When a neutral Cl vacancy defect in K₃BaSe₂Cl in P4/mmm (28-atom cell) is calculated with HSE06 (remark: doubtful), the net μ_spin per cell is 1 Bohr magnetons.
When a Sb-on-Mo substitution (site 3 of 3) in ordered W₀.₂₅Mo₀.₇₅S₁.₇₅Te₀.₂₅ in P3m1 (1 in 9) is calculated with PET-OMat-S+D3(BJ) (machine-learned potential), the substitution energy is 4.01 eV.
When rutile-type rhodium(IV) oxide is calculated with LDA, the density of states N(E) averaged over approximately E_F ± 0.2 eV is 0.605 states/eV per atom.
When CoCuAl in P3m1 is calculated with PBE (remark: without LO-TO splitting), the highest optical phonon frequency at Γ is 319 cm^-1.
When a P-on-C substitution in Ba₂Ag₂CS in P6̄m2 (1 in 4) is calculated with PBEsol, the substitution energy is -4.13 eV.
We ran PET-MAD-S 1.6 (machine-learned potential) on elemental gallium in Cmce and found that its cell volume per atom is 19.2 Å³/atom. Experimentally, Ga (Cmce) has a volume of 19.47 Å³/atom (diffraction).
We ran SevenNet-l3i5 (machine-learned potential) on Hf₅SiN₈ in R3̄m and found that its elastic stiffness c44 is 53.64 GPa, its highest Γ-point phonon frequency of the simulation cell is 742.0 cm^-1, its VRH Poisson's ratio is 0.353, its isotropic aggregate V_P is 5.461 km/s, its transverse sound velocity v_t of the polycrystalline aggregate is 2.605 km/s and its θ_D from the mean sound velocity is 376.4 K.
We ran PBEsol on NbNiAl₂ in I4̄m2 and found that its formation enthalpy is -0.27 eV/atom.
We ran rev-vdW-DF2 on a neutral Se vacancy defect (site 6 of 6) in ordered W₀.₅Mo₀.₅Se₁.₅Te₀.₅ in P3m1 (36-atom cell, from the pure elements) and found that its defect formation energy is 3.32 eV.
We ran HSE06@PBE on a neutral S vacancy defect in a sheet of tungsten(IV) sulfide (36-atom cell) and found that its calculated widest band gap in the vicinity of the Fermi level is 1.873 eV and its calculated energy gap between occupied and unoccupied states is 1.873 eV.
When the (11-20) surface of rhombohedral Al4C3 in R-3m (8.3 Å film) is calculated with BLYP, the IP is 4.32 eV.
We ran LDA on an In-on-Si substitution (next to 3 Ge, 5 Mo and 2 Si) in ordered MoGe₀.₅Si₁.₅ in Amm2 (16.7% In) and found that its density of states N(E) averaged over approximately E_F ± 0.4 eV is 0.272 states/eV per atom.
We ran PBE on TiVWN₃ in Amm2 and found that its formation enthalpy is -1.03 eV/atom.
We ran PBE on a P-on-B substitution in YRu₃B₂ in P6/mmm (25% P) and found that its density of states N(E) averaged over approximately E_F ± 0.4 eV is 0.550 states/eV per atom.
We ran PET-OMat-S (machine-learned potential) on ordered CdTe₀.₅S₀.₅ in P4̄m2 and found that its θ_D from the mean sound velocity is 181.8 K.
We ran PBEsol on ordered GaAs₀.₂Sb₀.₈ in Cm (remark: without LO-TO splitting) and found that its highest optical phonon frequency at Γ is 244 cm^-1.
When a sheet of SnPtS2TeSe is calculated with PET-OMat-S (machine-learned potential), the enthalpy of mixing from the two-dimensional end members SnPtS₂Se₂ and SnPtS₂Te₂ of the same structure type is 3.160 meV per atom.
When a N-on-O substitution (next to 1 W) in tetragonal tungstia in P4/ncc (8.33% N) is calculated with LDA, the calculated widest band gap in the vicinity of the Fermi level is 0.347 eV and the calculated energy gap between occupied and unoccupied states is 0.000 eV. In experiments on undoped WO3 (P21/c), the band gap is 2.6 eV.
We ran PBEsol on wurtzite indium monophosphide (remark: doubtful: it includes the strain energy of another functional's geometry) and found that its formation enthalpy is -0.19 eV/atom. Experiment gives InP (cubic, F-43m) a formation enthalpy of -85 kJ/mol.
We ran MEAM (force field) on NiPt in R-3m and found that its cell volume per atom is 13.2 Å³/atom.
When a neutral Cu antisite on the Ca site in CaCu₅ in P6/mmm (36-atom cell, Cu-rich) is calculated with PBEsol, the defect formation energy is 1.23 eV.
We ran r2SCAN on the (010) surface of Ag2CuSn in Pm (6.9 Å film) (remark: doubtful) and found that its density of states N(E) averaged over approximately E_F ± 0.2 eV is 0.324 states/eV per atom.
We ran PBE on a Cd-on-Ag substitution in Ta₆AuAg in Pm3̄ (1 in 4) (remark: doubtful) and found that its density of states N(E) averaged over approximately E_F ± 0.4 eV is 1.099 states/eV per atom.
We ran PBEsol on ordered BaHf₀.₂₅Ti₀.₂₅Zr₀.₅O₃ in I4/mmm (remark: doubtful) and found that its hole effective mass (harmonic mean over directions) is 1.216 m0.
When a Zn-on-Al substitution in Ga₄Al₂P₅N in C2 (1 in 6) is calculated with r2SCAN, the lattice parameter a is 5.274 angstrom, the b is 15.80 angstrom, the lattice parameter c is 5.298 angstrom, the mean nearest-neighbor distance d_NN of the dopant site is 2.068 angstrom and the volume change per atom is -0.038 %.
When the (010) surface of brookite TiO2 in Pbca (4.6 Å film) is calculated with r2SCAN, the electron affinity is 4.77 eV. In the lab, TiO2 (rutile, P42/mnm) shows an electron affinity of 4 eV (single crystal, derived from Au barrier height, assuming effective mass 9 m0, Au Schottky barrier).
When a N-on-O substitution (2-fold site) in gold sesquioxide in Fdd2 (16.7% N) is calculated with PBE, the net μ_spin per cell is 1 Bohr magnetons.
We ran WC on ordered Sn₀.₂₅Ge₀.₂₅Si₀.₅O₂ in P1 (remark: doubtful: it includes the strain energy of another functional's geometry) and found that its formation enthalpy is -2.12 eV/atom.
We ran PBEsol on Pt2IrNiSi4 in Pm and found that its density of states N(E) averaged over approximately E_F ± 0.4 eV is 0.243 states/eV per atom.
When the (112̄0) facet of ordered Ga₀.₅Al₀.₅As₀.₅Sb₀.₅ in P3m1 (6.3 Å film) is calculated with PBEsol, the mean NN distance is 2.499 angstrom, the film thickness measured between the outermost atomic centers is 4.884 angstrom and the min. internuclear distance is 2.429 angstrom.
We ran PBEsol on lithium orthoarsenate in Pmn2₁ and found that its formation enthalpy is -1.99 eV/atom. In the lab, Li3AsO4 (Pmn21) shows a formation enthalpy of -1702.4 kJ/mol (298 K).
When the (110) facet of Ta₂NbC₂Si in I4mm (4.4 Å film) is calculated with PBE, the density of states N(E) averaged over approximately E_F ± 0.2 eV is 0.564 states/eV per atom.